Computed values

DFT (LDA) predicts that the (10-10) trigonal BCNb2Ta2 surface (P-3m1) (10.8 Å film) has a work function of 3.7 eV.
DFT (r2SCAN) gives the (10-10) hexagonal MoN3W2 surface (P-62m) (4.3 Å film) a work function of 4.5 eV.
DFT-PBE gives the (001) surface of Ni2Cu3 (C2/m) (4.0 Å film) a work function of 4.6 eV.
DFT (LDA) gives the (0001) D019 SnTi3 surface (7.0 Å film) a work function of 4.5 eV.
AM05 gives the (110) cubic lanthanum hexaboride surface (Pm-3m) (11.7 Å film) a work function of 4.8 eV. Experimentally, it has a work function of 2.65 eV (single crystal, (110) face, 300 K, field-emission retarding potential).
MS2 gives the (11-20) surface of In2PAs (R-3m) (7.8 Å film) a work function of 4.8 eV.
DFT-PBEsol gives the (101) surface of Na2Au (I4/mcm) (10.9 Å film) a work function of 2.9 eV.
DFT-PBEsol predicts that the (100) ε-Au3In surface (9.4 Å film) has a work function of 4.9 eV.
DFT-PBEsol gives iodine substituting for sulfur in a sheet of HfSSe (8.33% I) (remark: doubtful) a work function of 4.9 eV.
DFT-PBEsol predicts that sulfur substituting for iodine in a sheet of cadmium iodide (under +1% of biaxial strain in its plane, 12.5% S) has a work function of 6.2 eV.
DFT-PBE gives the (111) surface of La3Mg (Pm-3m) (11.6 Å film) a work function of 3.1 eV.
DFT-PBEsol predicts that the (001) tetragonal Ge2IrNiPd2 surface (P-4m2) (19.1 Å film) has a work function of 4.8 eV.
DFT-PBEsol predicts that zinc substituting for aluminum (4-fold site) in a sheet of Al2CuS4 (1 in 8) (remark: doubtful) has a work function of 6.6 eV.
DFT-PBE gives the (100) orthorhombic ordered W0.5Mo0.5 surface (Cmmm) (7.9 Å film) a work function of 4.1 eV.
DFT-PBEsol gives the (10-10) hexagonal AuGaZn surface (P-62m) (6.3 Å film) a work function of 4.5 eV.
DFT-PBE gives the (0001) rhombohedral antimony surface (R-3m) (14.7 Å film) a work function of 4.2 eV. Experimentally, Sb (A7, R-3m) has a work function of 4.56 eV (photoelectric).